wurtzite InP by PBE => cell volume per atom 26.3 Å3/atom [measured: InP (F-43m): volume = 25.03 Å³/atom (diffraction)]
Nb1 O6 Pb2 Sn1 [Fm-3m] by MACE-MPA-0 (machine-learned potential) => cell volume per atom 14.0 Å3/atom
Bi2 Ge2 Te5 [R3m], (0001)-plane biaxial strain: +0.75% by LDA => cell volume per atom 30.5 Å3/atom
WMoS2Te2 [P-6m2] by MACE-MPA-0+D3(BJ) (machine-learned potential) => cell volume per atom 20.8 Å3/atom
elpasolite Cs₂LiLaCl₆, at p = 4 GPa by PBEsol+D3(BJ) => cell volume per atom 25.3 Å3/atom
Ge1 Mg1 Sb2 Zn1 [P-6m2] by PBEsol => cell volume per atom 25.8 Å3/atom
KTaO3 [Pm-3m], started as R3c by MACE-MPA-0 (machine-learned potential) => cell volume per atom 13.1 Å3/atom [measured: volume = 12.69 Å³/atom (298 K, diffraction)]
CaPt2Al9 [P6/mmm], -1% biaxial strain in the (0001) plane by MACE-MPA-0 (machine-learned potential) => cell volume per atom 18.7 Å3/atom
La1 O8 Sc1 Ta2 [I-4] by PBE => cell volume per atom 12.8 Å3/atom
Cu1 H2 [P4₂/mnm] by PBEsol => cell volume per atom 7.5 Å3/atom
Eu1 Ge2 Pd1 [Immm] by PBE+U => cell volume per atom 21.3 Å3/atom
Cs2 Ge3 O9 Ti1 [P6₃/m], (0001)-plane biaxial strain: +1.5% by PBE => cell volume per atom 16.7 Å3/atom [measured: unstrained Cs2 Ge3 O9 Ti1 (P63/m): volume = 15.46 Å³/atom (diffraction)]
Co1 O2 Zn1 [Cm], (001)-plane biaxial strain: -1.5% by rigid-ion Morse (force field) => cell volume per atom 11.6 Å3/atom
Si [I-43m] by PBE => cell volume per atom 22.4 Å3/atom [measured: Si (Fd-3m): volume = 20.02 Å³/atom (diffraction)]
tetragonal BaTiO₃ by PBEsol => cell volume per atom 12.7 Å3/atom [measured: volume = 12.86 Å³/atom (diffraction)]
tetragonal TiH₂, (110)-plane biaxial strain: -0.5% by LDA => cell volume per atom 6.8 Å3/atom [measured: unstrained TiH2 (I4/mmm): volume = 7.25 Å³/atom (diffraction)]
Bi1 P1 W1 [Pmn2₁] by PET-OMAD-S (machine-learned potential) => cell volume per atom 20.5 Å3/atom
Y2HfGeO7 [Cm] by SevenNet-0 (machine-learned potential) => cell volume per atom 15.5 Å3/atom
Ge1 Hf1 N8 Si3 Sn1 [Pm], at p = 6 GPa by PET-MAD-S 1.6 (machine-learned potential) => cell volume per atom 12.0 Å3/atom
CoNiSi2 [Pmn21], +2% biaxial strain in the (001) plane by GFN1-xTB (tight binding) => cell volume per atom 13.1 Å3/atom
Bi1 N1 O2 Sr1 [I4/mcm], at p = 7.5 GPa by PET-OMAD-S (machine-learned potential) => cell volume per atom 13.9 Å3/atom
Cd1 I4 Pb1 [P3m1] by PET-OMat-S+D3(BJ) (machine-learned potential) => cell volume per atom 38.4 Å3/atom
Al2 Ga2 O8 Si1 [C2/m], under uniaxial strain of -0.8% in the [100] direction by PET-OMat-S (machine-learned potential) => cell volume per atom 10.1 Å3/atom
Li1 Zn1 [Pm-3m] by PBEsol => cell volume per atom 13.9 Å3/atom [measured: Li1 Zn1 (Fd-3m): volume = 15.14 Å³/atom (diffraction)]
Al1 In3 [I4/mmm] by PBEsol (remark: doubtful) => cell volume per atom 23.3 Å3/atom
Bi2Sb2S3Se3 [R3m], at 1 GPa by optB88-vdW => cell volume per atom 26.9 Å3/atom
Mo1 O6 Re1 [P4/mmm] by LDA => cell volume per atom 13.1 Å3/atom
PtCu [Pm-3m], at 12 GPa by PBE => cell volume per atom 13.1 Å3/atom
Al1 O3 Sc1 [R32] by PBEsol => cell volume per atom 10.1 Å3/atom [measured: Al1 O3 Sc1 (Pnma): volume = 9.30 Å³/atom (293 K, diffraction)]
As1 In3 P2 [Imm2] by PBEsol => cell volume per atom 26.3 Å3/atom
RuIrO4 [Cmmm] by PBEsol => cell volume per atom 10.4 Å3/atom
B7 N8 Sb1 [Amm2] by rev-vdW-DF2 => cell volume per atom 10.1 Å3/atom